DFT results

[revPBE] NaNO2 (space group #44): elastic modulus C33 = 44.4 GPa, elastic modulus C44 = 10.6 GPa, elastic modulus C66 = 8.2 GPa
[RPBE] barium gadolinium indium selenide Ba2GdInSe5 (space group #36): μ_spin(Gd) = 6.89 μB
[MS2] NaCl-type HfC: bulk elastic modulus = 258 GPa; vs measured: bulk modulus = 241 GPa (298 K)
[r2SCAN0] ThCr2Si2-type LaPd2As2: Debye temperature (ΘD) = 291 K; vs measured: Debye temperature = 261 K (calorimetric, low-temperature specific heat)
[rVV10] strontium tantalum oxide SrTa2O6 (space group #62): a-axis length = 11.177 angstrom, lattice parameter b = 7.709 angstrom, cell length c = 5.668 angstrom; vs measured: a = 11.013, b = 7.632, c = 5.621 Å (diffraction, on the paper's own axes)
[vdW-DF2] FeOCl (space group Pmmn): μ_spin(Fe) = 3.38 μB
[vdW-DF-cx] OsGe2 (space group C2/m): enthalpy of formation = -0.11 eV atom⁻¹
[r2SCANh] 1:2 ordered perovskite Ba3MgNb2O9 (remark: of the electrons alone, at long wavelengths): optical refractive index = 2.07, double refraction = 0.0298
[rev-vdW-DF2] ZrAu2 intermetallic (space group #139): magnetic moment = 0.00 μB per atom
[BEEF-vdW] Ba3Bi2TeO9 (space group #165): enthalpy of formation = -1.97 eV atom⁻¹
[vdW-DF3-opt2] ReB4 (space group P63/mmc): bulk elastic modulus = 315 GPa
[PBEsol] rutile NiF2 (space group P42/mnm): enthalpy of formation = -1.64 eV atom⁻¹; vs measured: formation enthalpy = -651.5 kJ/mol, or -2.251 eV/atom (298 K)
[r2SCANh] lutetium cobalt boride LuCo3B2 (space group #191): enthalpy of formation = -0.35 eV atom⁻¹
[AM05] CeTe3 (space group Cmcm): enthalpy of formation = -0.96 eV atom⁻¹
[vdW-DF3-opt2] Na3VB6O13 (space group P212121): enthalpy of formation = -2.51 eV atom⁻¹
[r2SCAN+rVV10] ZnSeO3 (space group #61): atomisation energy per atom = 3.82 eV atom⁻¹
[DD-RSH-CAM with spin-orbit coupling] barium strontium titanium oxide Ba3Sr2Ti5O15 (space group #12), r²SCAN-relaxed geometry: calculated Eg (direct) = 4.25 eV; vs measured: Ba0.6Sr0.4TiO3 (alloy, Pm-3m): smallest direct gap = 3.55 eV (film, optical transmission)
[optB86b-vdW] potassium niobium sulfide K4Nb2S11 (space group #29): V/N = 25.4 Å^3/atom; vs measured: volume = 25.87 Å³/atom (293 K, diffraction)
[r2SCAN+U] corundum-type Cr2O3 (remark: the highest polar mode's): TO(Γ) frequency = 612 cm-1
[revPBE+D3] columbite NiNb2O6 (remark: D3 may have made this false): μ_spin(Ni) = 1.54 μB
[CAM-B3LYP] K2CuGa3Se6 (space group C2/c), on the r2SCAN+rVV10 structure: calculated bandgap energy = 4.96 eV
[revPBE+D3] Pd2ZrGa intermetallic (space group #225): a-axis length = 6.343 angstrom; vs measured: a = 6.375 Å (polycrystal, powder XRD)
[r2SCAN] indium chloride InCl3 (space group #12): calculated bandgap energy = 4.18 eV
[r2SCAN] defect stannite HgIn2Te4: V/N = 36.0 Å^3/atom; vs measured: HgIn2Te4 (I-4): volume = 33.81 Å³/atom (diffraction)